Computed values

ordered In₀.₄Ga₀.₆Sb [I-4m2] / SG4 / calculated HOMO-LUMO gap: 0.000 eV
TaWMo₅ [I4mm], Hf substitutional on Mo (HfMo) (site 1 of 5), 1-in-25 replacement / PBEsol / DOS within ~0.4 eV of EF: 0.520 states/eV per atom
Be₃ZnSe₄ [P-43m], Cu substitutional on Zn (CuZn), 1-in-8 replacement / r2SCAN / total magnetic moment per cell: 1 μ_B / maximum site-projected spin moment: 0.296 μ_B
cadmium(II) oxide [P6₃/mmc], (10-11) facet, film thickness 8.2 Å / sX-LDA (remark: doubtful: this k-mesh is coarse for a metal) / EA: 5.65 eV
CsLiCd₃O₄ [Cm], (010) facet, film thickness 7.5 Å / HSE06 / calculated Eg: 2.43 eV
β-ditantalum nitride / vdW-DF-cx (remark: doubtful: it includes the strain energy of another functional's geometry) / enthalpy of formation: -1.19 eV atom⁻¹; vs expt.: formation enthalpy = -270.7 kJ/mol (298.15 K, combustion bomb calorimetry)
Sr₆Te₂SeI₆ [C2/m] / r2SCAN (remark: doubtful: it includes the strain energy of another functional's geometry) / enthalpy of formation: -2.12 eV atom⁻¹
Ba₄Sn₃GeO₁₂ [P1] / r2SCAN / enthalpy of formation: -2.36 eV atom⁻¹
BaAuSn [Imm2], neutral Au vacancy defect (VAu), periodic cell with 24 atoms / HSE06 / DOS within ~0.4 eV of EF: 0.214 states/eV per atom
Hf₂Co₃Al [P6₃/mmc], (10-10) facet, film thickness 13.0 Å / HSE06 (remark: doubtful: the cells may be in different spin or electronic states, so their differences needn't come from the stated change) / DOS within ~0.2 eV of EF: 0.578 states/eV per atom
BaPbAl₄O₈ [Pm] / r2SCAN / bulk elastic modulus: 82 GPa
TiNi₄Cu₃ [Fmmm] / HSE06 / DOS within ~0.4 eV of EF: 0.384 states/eV per atom